Simulation summary

PBE run on Ni2TeCS2 [P2_1, #4], -0.5% (001) biaxial strain finished: a = 5.323 Å, lattice parameter b = 5.911 Å, unit cell dimension c = 6.045 Å, D_calc = 5.623 g cm⁻³, mean distance to the closest neighbouring atom = 2.022 Å, d_min(C–first shell) = 1.711 Å
PBE run on H4PF [P6_3mc, #186] finished: V/N = 16.3 Å^3/atom
PET-OMAD-S (machine-learned potential) run on InGa5P6 [P3m1, #156] finished: wavenumber of the lowest-lying optical phonon at the Brillouin zone centre (negative if imaginary) = 39.38 cm^-1
PET-OMat-S (machine-learned potential) run on TiVO4 [I-4m2, #119], +1.2% (001) biaxial strain finished: elastic strain energy = 2.766 meV/atom, mean in-plane stress (negative in compression) = 3.118 GPa
PBE run on HfZrN2 [P4/mmm, #123], +1% (001) biaxial strain finished: V/N = 12.1 Å^3/atom
TPSS run on V4ZnC3 [P6_3/mmc, #194] finished: density of states within about 0.4 eV of the Fermi energy = 0.520 states/eV per atom
LDA run on SnSi3 [Cm, #8], constrained to the GeSi3 lattice finished: calculated energy band gap = 0.00 eV
PBEsol run on delta-TiN finished: density of states within about 0.4 eV of the Fermi energy = 0.401 states/eV per atom, maximum zone-centre phonon frequency ω_max of the modelled cell = 565.4 cm^-1
r2SCAN run on YPdIn [F-43m, #216] finished: wavenumber of the lowest-lying optical phonon at the Brillouin zone centre (negative if imaginary) = 109.1 cm^-1
PET-OMat-S (machine-learned potential) run on RuNiCu2 [P4/mmm, #123] finished: V/N = 12.2 Å^3/atom
PBE run on In3Na5O4 [I4/mmm] finished: calculated energy band gap = 0.00 eV
PBEsol+U run on Pb2CuHgO4 [P4/mmm, #123] finished: density of states within about 0.2 eV of the Fermi energy = 0.103 states/eV per atom
r2SCAN run on TiWVC2 [R3m, #160] finished: D_calc = 9.149 g cm⁻³, mean distance to the closest neighbouring atom = 2.094 Å, a = 3.011 Å, unit cell dimension c = 21.27 Å, average of the 6 shortest interatomic distances from the V site = 2.113 Å
MACE-MPA-0 (machine-learned potential) run on V2NbCN2 [Pm, #6] finished: shear modulus (VRH average) = 77.56 GPa, VRH-averaged elastic modulus E = 212.3 GPa
vdW-DF-C09 run on Pb2ZrTiO6 [R3m, #160] finished: electron effective mass = 1.23 m0
GFN1-xTB (tight binding) run on GeSi5 [Pmma, #51], external pressure of 3 GPa (remark: without LO-TO splitting) finished: ω_max(Γ) = 468 cm^-1
PBE run on NbMoN2 [P-6m2, #187] finished: wavenumber of the lowest-lying optical phonon at the Brillouin zone centre (negative if imaginary) = 177.8 cm^-1
PBEsol run on Ba2TiSnO6 [P4/mmm], +4.5% uniaxial strain along [110], other dimensions held finished: m_h* (harmonic average over directions) = 1.133 m0, elastic strain energy = 22.48 meV/atom, applied uniaxial stress (σ > 0 for tension) = 11.91 GPa
PET-OMat-S (machine-learned potential) run on WMoGeSi3 [Cm, #8], under uniaxial strain of +3% in the [100] direction finished: V/N = 14.3 Å^3/atom
PBE run on InGaN2 [P3m1, #156] finished: m_h* (harmonic average over directions) = 0.157 m0
PET-OMAD-S (machine-learned potential) run on PdSe [P42/m], -3% biaxial strain in the (001) plane finished: V/N = 18.9 Å^3/atom [observed: unstrained PdSe (P42/mbc): volume 19.50 Å³/atom (153 K, diffraction)]
PBEsol run on Nb2W2Mo [C2/m, #12], -3% (001) biaxial strain finished: V/N = 15.9 Å^3/atom
PBE run on Ge2NBr, sheet (remark: doubtful: the result may owe much to the strain of another method's geometry) finished: calculated energy band gap = 0.86 eV
PBEsol run on SnSeTe, sheet finished: mean distance to the closest neighbouring atom = 2.795 Å, thickness t measured between outermost atomic centres = 3.393 Å, a = 3.904 Å, average of the 6 shortest interatomic distances from the Sn site = 2.824 Å
PBEsol run on TlGaSb2 [P-4m2] (remark: without LO-TO splitting) finished: ω_max(Γ) = 195 cm^-1
r2SCAN run on V4P2O [P-6m2] finished: V/N = 13.0 Å^3/atom
SevenNet-l3i5 (machine-learned potential) run on CrFeNi2 [Pmmm, #47] finished: heat of formation = -0.08 eV/atom
PBEsol run on BaSrCuO3 [Imm2, #44] finished: a = 3.661 Å, lattice parameter b = 4.028 Å, unit cell dimension c = 12.74 Å, D_calc = 5.946 g cm⁻³, mean distance to the closest neighbouring atom = 2.150 Å, d_min(O–first shell) = 1.898 Å
PET-OMat-S (machine-learned potential) run on SbAlPAs [Cc, #9] (remark: doubtful: it relaxed to a cell whose proportions differ from the given one's by over 8%) finished: heat of formation = -0.10 eV/atom
PBE run on Pb4SSe3 [P4/mmm, #123] finished: calculated E_g (direct) = 0.338 eV
PBEsol run on ZrFe4Al8 [I4/mmm, #139], opposite spins on successive (101) layers finished: D_calc = 4.982 g cm⁻³, mean distance to the closest neighbouring atom = 2.524 Å
MACE-MPA-0 (machine-learned potential) run on Ga3Al2SbAs4 [R3m, #160] finished: bulk modulus B = 64 GPa